Simulation summary

crystal, space group, system, theory, remark, computed Eg (direct) [eV], experiment
TlPbI2Br, P21/m, -, AM05, -, 1.752, -
cobalt triantimonide skutterudite, -, -, DFT-r2SCAN, -, 0.432, "band gap 0.03 eV (skutterudite, ultraviolet photoemission spectroscopy)"
ordered AlAs0.5Sb0.5, R3m, [11-20] axis strained uniaxially by +1%, optB88-vdW, -, 0.381, -
ordered In0.5Ga0.5Te, R3m, -, PBE+D3(BJ), doubtful: the gap is so narrow that the bands may be crossed or inverted, 0.106, -
CaH12O6Br2, P321, -, DFT-HSE06, -, 5.579, -
Ba2TiSnO6, Pmm2, -1.5% biaxial strain in the (001) plane, r²SCANh, -, 3.937, -
antifluorite diberyllium carbide, -, -, DFT-HSE06, -, 5.144, -
hafnium(IV) silicate, Cmmm, -, WC, -, 1.772, -
ordered Ge0.375Si0.625, Pmm2, "+4.5% equibiaxial strain in (001), other strain components zero", DFT-PBEsol, -, 0.285, -
ordered Sc0.25Ga0.5Al0.25N, P-42m, +1% biaxial strain parallel to (001), GW (G₀W₀@PBEsol), -, 3.973, -
hafnium tin oxide (HfSnO4), P-3m1, -, HSE06@PBE, -, 3.806, -
yttrium scandium gallium nitride (YSc4GaN6), P4mm, -, DFT-HSE06, -, 1.002, -
Cu3TeS3Cl, R3m, -, HSEsol, -, 1.933, -
PtSSe, -, two-dimensional crystal, GLLB-SC, -, 2.409, -
β-silver bismuth diselenide, -, -, WC, doubtful: the gap is so narrow that the bands may be crossed or inverted, 0.734, -
As2TaNbO8, Pm, -, DFT-PBE, -, 2.195, -
Sc2Ge2Te5, P-3m1, "-3.6% uniaxial strain along [0001], other dimensions held", vdW-DF-C09, -, 0.555, -
HgBe3S2Se2, P3m1, -, DFT-PBEsol, -, 1.359, -
paraelectric lithium metaniobate, -, -, HSE06@PBE, -, 4.609, "LiNbO3 (R3c): smallest direct gap 3.9 eV (single crystal, 298 K, direct transition)"
CuPt-ordered Ga0.5Al0.5As, R3m, at p = 1.5 GPa, HSE06@PBE, -, 1.533, -
Cu2InGaO4, P-3m1, on the lattice of Cu2InAlO4, GW (G₀W₀@PBEsol), -, 2.457, -
scandium gallium indium nitride (ScGa2In3N6), C2/m, -, PBE0, -, 3.312, -
tantalum vanadium oxide (TaVO5), I4mm, cell parameters taken from TaNbO5, DFT-PBE, doubtful: the gap is so narrow that the bands may be crossed or inverted, 0.076, -
ordered Zn0.5Cd0.5Ga2O4, F-43m, at p = 7.5 GPa, HSE06@PBE, -, 3.866, -